- CdZn2Se3 (space group #156), P3m1 ordering, 33% unlike pairs: HSE06@PBE theoretical Eg 1.67 eV
- Pb3F5I (space group Cmc21), +1.2% shear strain between [010] and [100]: r²SCAN (remark: doubtful) electron band mass 0.91 m_e
- Cu4PbP10 (space group #160): PBEsol atomic volume 18.2 A^3/atom
- Zn2STe (space group #156), at a pressure of 1 GPa: PBE softest optical mode frequency at q = 0 (negative if unstable) 46.60 cm-1
- Nb2MoVO8 (space group Cmm2): r²SCAN (remark: not the ground state) magnetization M 0.25 μ_B/atom
- CsP2BiSe6 (space group #4): PBE+D4 atomic volume 29.2 A^3/atom
- wurtzite aluminum nitride (space group #186): r²SCAN+rVV10 theoretical minimum direct band gap 4.990 eV; vs expt.: band gap 6.2 eV (wurtzite, 298 K)
- TiMoCN (space group #160): PET-MAD-S 1.6 (machine-learned potential) atomic volume 10.0 A^3/atom
- BaSr3F8 (space group R-3m), +0.5% biaxial strain in the (0001) plane: WC electron band mass 0.49 m_e
- Be2Zn3S3Se2 (space group #160): MACE-MPA-0+D3(BJ) (machine-learned potential) bulk modulus B0 79 GPa
- NiAs-type MgS (space group P63/mmc): AM05 atomic volume 17.5 A^3/atom; vs expt.: MgS (Fm-3m): volume 17.61 Å³/atom (diffraction)
- beta-Si3N4 (space group P63/m), -2.4% biaxial strain in the (0001) plane: PBEsol atomic volume 10.1 A^3/atom; vs expt.: unstrained Si3N4 (P63/m): volume 10.40 Å³/atom (295 K, diffraction)
- Ga (space group Im-3m): PET-OMat-S (machine-learned potential) energy per atom referenced to the Cmce structure 38.79 meV atom⁻¹
- PbSi5Ge6 (space group #156): PBE atomic volume 23.5 A^3/atom
- YAl6InN8 (space group C2/m), at 12 GPa: PET-OMat-S (machine-learned potential) atomic volume 9.5 A^3/atom
- WMoTe4, sheet: PET-OMAD-S (machine-learned potential) ΔEf -0.14 eV per atom